At the HSE06+D3(BJ) level, Hf3Se4Te2 [C2/m] (remark: doubtful) shows a calculated band gap E_g of 0.23 eV.

At the MACE-MPA-0 (machine-learned potential) level, In4Bi [P-3m1] (uniaxially strained by +0.8% along [1-100]) shows a cell volume per atom of 28.9 Å^3/atom.

According to DFT-LDA, HfSTe [P3m1] has an E_f of -1.25 eV per atom.

According to HSE06+D3(BJ), ZrSnS4 [Cm] has a calculated band gap E_g of 1.87 eV.

According to HSE06 hybrid DFT, Sc2S3 [R-3] (1 GPa) has a calculated E_g (direct) of 2.805 eV. Experiment gives Sc2S3 (Fddd) an optical gap of 2.53 eV (at an unstated temperature, by diffuse reflectance, on a powder).

According to GGA-PBEsol, BaMg2PtSi [I4mm] has an in-plane ρ_0 × λ (⊥ c) of 26.87 10⁻¹⁶ Ω m², a c-axis resistivity scaling figure of merit (ρ_0λ) of 14.01 10⁻¹⁶ Ω m², a Voigt-Reuss-Hill Poisson ratio ν_VRH of 0.312, a longitudinal wave velocity of the polycrystalline aggregate of 3.965 km/s, a polycrystalline transverse sound velocity of 2.072 km/s and a Debye temperature from elastic wave velocities of 243.2 K.

According to optB88-vdW, MgZnSn [P6_3/mmc] has a cell volume per atom of 21.1 Å^3/atom.

At the HSE06 hybrid DFT level, hexagonal GaP (biaxially strained by -1.5% in the (10-10) plane) shows a calculated band gap E_g of 1.97 eV. Experimentally, GaP (P63mc) has a band gap of 2.19 eV (nanostructure, film, 10 K, photoluminescence excitation).